Benchmark for C12H12F3NO3S (P1)

Volume
- calculated, r2SCAN+rVV10: 9.35 Å³/atom
- expt.: 10.41 Å³/atom (293 K, diffraction)